DFT results

According to rVV10, monoclinic Au2ClF3 (C2, no. 5) (+3.6% shear deformation between [001] and [010]) has a mean density of states in a window of roughly ±0.2 eV centred on EF of 0.384 states/eV per atom, an E_strain of 0.067 meV atom⁻¹ and a τ of 0.103 GPa.
At the PBEsol+U level, cubic Ba2FePbO6 (Fm-3m, no. 225) (P = 3 GPa) (remark: not the ground state) shows a mean density of states in a window of roughly ±0.2 eV centred on EF of 0.139 states/eV per atom, a spin polarization around the Fermi energy of 94.82 % and a largest local magnetic moment (spin contribution) of 3.692 μ_B.
According to TM, tetragonal Sc5Ag4Al (P4/mmm, no. 123) (+1.5% biaxial strain in (100), no Poisson relaxation) has a mean density of states in a window of roughly ±0.2 eV centred on EF of 0.757 states/eV per atom.
At the DFT-HSE06 level, cubic NiSc (Pm-3m, no. 221) shows a mean density of states in a window of roughly ±0.2 eV centred on EF of 0.481 states/eV per atom and a Fermi-surface average of vF of 8.393 10⁵ m/s.
According to SCAN, purple plague (AuAl2) (Fm-3m) has a mean density of states in a window of roughly ±0.2 eV centred on EF of 0.291 states/eV per atom and a Fermi-surface average of vF of 11.31 10⁵ m/s.
At the DFT (LDA) level, rhombohedral V2Mn3Co (R-3m, no. 166) shows a mean density of states in a window of roughly ±0.2 eV centred on EF of 1.165 states/eV per atom.
At the PBEsol+D3 level, trigonal Ge3S4Te2 (P3m1, no. 156) shows a mean density of states in a window of roughly ±0.2 eV centred on EF of 0.484 states/eV per atom.
Measurements on Li (bcc, Im-3m) find a shear modulus of 4.3 GPa and a Young's modulus of 11.7 GPa. Measurements on Li (phase not stated) find a Poisson's ratio of 0.359 (83 K). At the WC level, fcc Li shows a mean density of states in a window of roughly ±0.2 eV centred on EF of 0.499 states/eV per atom, a Fermi-surface average of vF of 7.996 10⁵ m/s, a G_Hill of 5.55 GPa, a Young's modulus E in the Hill approximation of 14.63 GPa, an energy relative to bcc of -2.90 meV atom⁻¹ and a Poisson's ratio (Voigt–Reuss–Hill average) of 0.318.
At the DFT-PBEsol level, Ti3Ir2PdZnIn2 (Amm2) (on the lattice of Zr3Ir2PdZnIn2) shows a mean density of states in a window of roughly ±0.2 eV centred on EF of 0.746 states/eV per atom.
According to DFT-PBEsol, Ti4WCu3 (P4/mmm) (-4.5% biaxial strain in the (100) plane) has a mean density of states in a window of roughly ±0.2 eV centred on EF of 1.240 states/eV per atom, a spin polarization around the Fermi energy of 1.64 %, a largest local magnetic moment (spin contribution) of 0.327 μ_B, an E_strain of 24.80 meV atom⁻¹ and a mean in-plane stress σ∥ (positive = tensile) of -4.340 GPa.
At the DFT (LDA) level, monoclinic In2STe2 (P2/m, no. 10) shows a mean density of states in a window of roughly ±0.2 eV centred on EF of 0.273 states/eV per atom.
At the DFT (LDA) level, orthorhombic CrRh3 (Pmmn, no. 59) shows a mean density of states in a window of roughly ±0.2 eV centred on EF of 1.062 states/eV per atom.
According to DFT-HSE06, tetragonal Ni3Ga (I4/mmm, no. 139) ([110] axis strained uniaxially by +1.5%) has a mean density of states in a window of roughly ±0.2 eV centred on EF of 0.453 states/eV per atom, a Fermi-surface average of vF of 4.713 10⁵ m/s, an E_strain of 0.789 meV atom⁻¹ and a uniaxial stress (tension positive) of 1.595 GPa.
At the SCAN+rVV10 level, trigonal CoCu4In3 (P3m1, no. 156) shows a mean density of states in a window of roughly ±0.2 eV centred on EF of 0.439 states/eV per atom, a spin polarization around the Fermi energy of -33.16 % and a largest local magnetic moment (spin contribution) of 1.994 μ_B.
According to rVV10, monoclinic DyIBr (P21/m, no. 11) (same cell size and shape as LaIBr) has a mean density of states in a window of roughly ±0.2 eV centred on EF of 2.267 states/eV per atom, a spin polarization around the Fermi energy of -82.42 % and a largest local magnetic moment (spin contribution) of 4.256 μ_B.
According to DFT-HSE06, tetragonal MgCdCo2Te4 (I-4m2, no. 119) has a mean density of states in a window of roughly ±0.2 eV centred on EF of 0.208 states/eV per atom, a spin polarization around the Fermi energy of 88.57 % and a largest local magnetic moment (spin contribution) of 1.565 μ_B.
At the DFT-r2SCAN level, orthorhombic Ta7V (Pmmm, no. 47) (biaxially strained by +0.8% in the (100) plane) shows a mean density of states in a window of roughly ±0.2 eV centred on EF of 1.324 states/eV per atom, an E_strain of 1.685 meV atom⁻¹ and a mean in-plane stress σ∥ (positive = tensile) of 1.964 GPa.
Experiment gives Fe3Ge (Pm-3m) an ordered moment of 2.2 μB (for Fe, magnetization and Mossbauer spectroscopy). According to DFT-HSE06, Fe3Ge (Pm-3m) has a mean density of states in a window of roughly ±0.2 eV centred on EF of 0.232 states/eV per atom, a spin polarization around the Fermi energy of -1.75 % and a largest local magnetic moment (spin contribution) of 2.817 μ_B.
According to BLYP, orthorhombic Hf3SiC (Cmcm, no. 63) has a mean density of states in a window of roughly ±0.2 eV centred on EF of 0.532 states/eV per atom.
According to AM05, orthorhombic TaRuCoAl (Pmmm, no. 47) (same cell size and shape as TaRuCoCu) has a mean density of states in a window of roughly ±0.2 eV centred on EF of 0.571 states/eV per atom, a Fermi-surface average of vF of 3.879 10⁵ m/s and a largest local magnetic moment (spin contribution) of 0.000 μ_B.
At the AM05 level, tetragonal W2Co3Al3 (P4mm, no. 99) shows a mean density of states in a window of roughly ±0.2 eV centred on EF of 0.816 states/eV per atom.
At the DFT-r2SCAN level, rhombohedral Cd4SnSTe4 (R-3m, no. 166) (same cell size and shape as Pb4SnSTe4) shows a mean density of states in a window of roughly ±0.2 eV centred on EF of 0.163 states/eV per atom.
At the LDA (VWN) level, trigonal PtIr2Si2 (P-3m1, no. 164) shows a mean density of states in a window of roughly ±0.2 eV centred on EF of 0.504 states/eV per atom.
According to r2SCAN+rVV10, orthorhombic Hg2Sn2Se3Te (Amm2, no. 38) has a mean density of states in a window of roughly ±0.2 eV centred on EF of 0.340 states/eV per atom.